| crystal | symmetry | system | functional | remark | result | observed |
|---|---|---|---|---|---|---|
| Ti2SiO6 | C2 | - | HSE06 hybrid DFT | - | calculated band gap 5.7 eV | - |
| AgTl2BSe4 | P-1 | - | DFT (PBEsol) | - | cell volume per atom 25 Å³ per atom | - |
| CuYbAs2 | P4/nmm | - | r2SCAN meta-GGA | - | cell volume per atom 18 Å³ per atom | volume = 17.98 Å³/atom (diffraction) |
| Mn2FeNbO6 | R3 | - | r2SCAN meta-GGA | - | cell volume per atom 11 Å³ per atom | - |
| HgBr2 (mercury dibromide) | Pnma | - | HSE06 hybrid DFT | - | calculated band gap 3.3 eV | HgBr2 (Cmc21): band gap = 3.6 eV |
| monoclinic perovskite bismuth manganese trioxide | C2/c | - | a Pourbaix diagram (r2SCAN+U, with tabulated energies of ions and oxides) | - | peak proportion of atoms other than oxygen and hydrogen passing into solution or the gas phase in the 1.23 to 1.8 V window at pH 0 100 %; PBR based on oxygen-containing solid products at the largest decomposition driving force (pH 0, 1.23 to 1.8 V) 0.7; max. ΔG_pbx (pH 0, 1.23 to 1.8 V) 0.43 eV atom⁻¹ | - |
| NiAs-type CoSb | P63/mmc | - | r2SCAN meta-GGA | - | net spin moment 0.0 Bohr magnetons per atom | - |
| CuInCl4 | P-42c | - | r2SCAN meta-GGA | - | ρ 3.32 g/cm3; cohesive energy E_c 2.98 eV atom⁻¹ | - |
| AlAsO3 (aluminium arsenite) | P-31c | - | HSE06 hybrid DFT | - | calculated E_g^dir 5.60 eV | - |
| FeAg2IO6 | R-3 | - | r2SCAN+rVV10 | - | largest local moment 3.85 Bohr magnetons; magnetisation μ_0M 0.00 T; energy of the lowest non-ferromagnetic order relative to the ferromagnetic state -51 meV per magnetic atom | - |
| CdLi2SiSe2S2 | Pmn2_1 | - | HSE06 hybrid DFT | - | calculated band gap 3.4 eV | - |
| IrCuSr2O6 | I4/m | - | r2SCAN meta-GGA | - | ρ 7.14 g/cm3 | - |
| InNa2Sb | Fm-3m | - | r2SCAN meta-GGA | - | net spin moment 0.0 Bohr magnetons per atom | - |
| B2O3 | I213 | - | r2SCAN meta-GGA | - | calculated band gap 7.8 eV | B2O3 (amorphous): optical gap = 7.2 eV |
| ZrCaSiO5 | P-1 | - | r2SCAN meta-GGA | - | bulk modulus K 116 GPa | - |
| Tc2Os2Sr3O12 | R32 | - | r2SCAN+rVV10 | - | net spin moment 0.0 Bohr magnetons per atom | - |
| ordered Hf0.5Ti0.5O2 | C2/m | - | HSE06 hybrid DFT | - | calculated band gap 4.3 eV | Hf0.5Ti0.5O2 (orthorhombic, Pbcn): optical gap = 3.42 eV (nanostructure, nanocrystalline sputtered film, allowed indirect transition, optical transmission) |
| MgDy2Si2 | P4/mbm | - | DFT (PBE) | 4f moments left out | net spin moment 0.0 Bohr magnetons per atom | - |
| K2Al2Sb2O7 | P-3m1 | - | r2SCAN meta-GGA | - | calculated E_g^dir 4.05 eV | - |
| VMn2O6 | P4_2/mnm | transition: Curie | r2SCAN+U fit to orders | - | spin-wave bandwidth (total-energy mapping method) 319 meV; spin-wave stiffness D from energy mapping 66 meV Å² | - |
| RhRu2Mn3Si3 | Amm2 | - | r2SCAN meta-GGA | - | largest local moment 3.73 Bohr magnetons; magnetisation μ_0M 1.19 T; absolute value of the spin polarization at E_F 37 %; energy of the lowest non-ferromagnetic order relative to the ferromagnetic state 114 meV per magnetic atom | - |
| ZnPt2Zr | Fm-3m | - | r2SCAN meta-GGA | - | formation energy -0.9 eV atom⁻¹ | - |
| InTl2Br3 | Cmcm | - | an optimally tuned hybrid with spin-orbit coupling | - | calculated band gap 2.7 eV | - |
| GeB2O5 | P-42_1m | - | DFT (PBE) | - | formation energy -2.0 eV atom⁻¹ | - |